Computed values

Q: What does r²SCAN give for scheelite calcium tungstate (-1.5% uniaxial strain along [001])?
A: The average volume per atom is 12.9 Å³/atom.
Measurements on unstrained CaWO4 (I41/a) find a volume of 13.02 Å³/atom (298 K, diffraction).

Q: What does PET-OMat-S (machine-learned potential) give for Y2NiZnSi2 (Pmm2) (at 5 GPa) (remark: doubtful: it relaxed to a cell whose proportions differ from the given one's by over 8%)?
A: The average volume per atom is 17.7 Å³/atom.

Task: estimate the r2SCAN+SOC result for Sc2GeC (R3m).
Answer: average volume per atom 16.6 Å³/atom

Task: estimate the r2SCANh result for Ca6Se3O2 (C2/m) (+1% biaxial strain in the (001) plane).
Answer: average volume per atom 23.0 Å³/atom

Task: estimate the rVV10 result for rhombohedral GeSbTe₃ (R3m).
Answer: average volume per atom 31.8 Å³/atom

Q: What does AM05 give for Mn2B (I4/mcm) (+2% biaxial strain in the (100) plane)?
A: The average volume per atom is 8.7 Å³/atom.
Measurements on unstrained Mn2B (I4/mcm) find a volume of 9.29 Å³/atom (diffraction).

Task: estimate the r2SCAN+rVV10 result for monoclinic In₄BAs₂PSb₂ (Cm).
Answer: average volume per atom 26.5 Å³/atom

Task: estimate the MS-PBEl result for wurtzite-derived Zn₂PN₃.
Answer: average volume per atom 10.6 Å³/atom

Q: What does PET-OMat-S+D3(BJ) (machine-learned potential) give for CdI2-type hafnium diselenide?
A: The average volume per atom is 24.3 Å³/atom.

Q: What does r2SCAN+D3(BJ)-ATM+SOC give for trigonal Sn₃Se₄Te₂ (P3m1) (at 1 GPa)?
A: The average volume per atom is 27.5 Å³/atom.

Q: What does PET-MAD-S 1.6 (machine-learned potential) give for triclinic VTaS₅ (P1̄)?
A: The average volume per atom is 19.0 Å³/atom.

Q: What does r²SCAN give for orthorhombic Bi₃AlGa₂ (Pmm2)?
A: The average volume per atom is 32.2 Å³/atom.

Q: What does BEEF-vdW give for tetragonal Cu₄AlRh (P4/mmm)?
A: The average volume per atom is 13.0 Å³/atom.

Task: estimate the r2SCAN+D3(BJ) result for monoclinic Hf₂GeS₄Se₂ (Cm).
Answer: average volume per atom 23.3 Å³/atom

Q: What does r²SCAN give for tetragonal GaCaN (P4₂/mmc)?
A: The average volume per atom is 16.8 Å³/atom.
In the lab, GaCaN (P4/nmm) shows a volume of 16.05 Å³/atom (diffraction).

Task: estimate the rVV10 result for Si3GeTe4I4 (P1) (-2.25% biaxial strain in the (010) plane).
Answer: average volume per atom 34.8 Å³/atom

Q: What does GGA-PBEsol give for cubic AuSn₃N (Pm3̄m)?
A: The average volume per atom is 20.2 Å³/atom.

Task: estimate the HSE06 result for Ba2AlNbO6 (Fm-3m).
Answer: average volume per atom 12.6 Å³/atom

Q: What does HSE06 give for rhombohedral AlCo₃Zr₂ (R3̄m)?
A: The average volume per atom is 14.1 Å³/atom.

Task: estimate the PET-OMat-S (machine-learned potential) result for rhombohedral Co₄P₄SeS₃ (R3).
Answer: average volume per atom 13.6 Å³/atom

Task: estimate the HISS+SOC result for rhombohedral Zn₂Hg₂CdSe₅ (R3m) (+3.6% biaxial strain in the (0001) plane).
Answer: average volume per atom 27.3 Å³/atom

Task: estimate the HSE06 result for tetragonal Ir₄Fe (I4/m) (remark: not the ground state).
Answer: average volume per atom 13.8 Å³/atom

Task: estimate the r2SCAN+rVV10 result for rhombohedral CsClF₆ (R3̄m).
Answer: average volume per atom 16.9 Å³/atom

Q: What does MS1 give for tetragonal Al₂In₂AsSb₃ (P4̄m2)?
A: The average volume per atom is 30.8 Å³/atom.

Q: What does PET-OMat-S (machine-learned potential) give for HfPdPb (F-43m)?
A: The average volume per atom is 22.4 Å³/atom.

Task: estimate the GGA-PBEsol result for Co3IrPt8 (C2/m).
Answer: average volume per atom 14.0 Å³/atom

Task: estimate the vdW-DF3-opt2 result for monoclinic Pb₂SnSiO₈ (P2/m).
Answer: average volume per atom 12.2 Å³/atom

Task: estimate the GGA-PBEsol result for Cd6S5Se (R3m).
Answer: average volume per atom 25.2 Å³/atom

Task: estimate the GGA-PBEsol result for orthorhombic ZnNiCa (Imma).
Answer: average volume per atom 16.7 Å³/atom

Q: What does GGA-PBEsol give for rhombohedral Bi₂SbS (R3̄m)?
A: The average volume per atom is 27.6 Å³/atom.

Q: What does r2SCAN+rVV10 give for HfZrS2Te2 (P3m1)?
A: The average volume per atom is 27.2 Å³/atom.

Q: What does PET-OMAD-S (machine-learned potential) give for cubic In₂Ti₆N (Fm3̄m)?
A: The average volume per atom is 15.7 Å³/atom.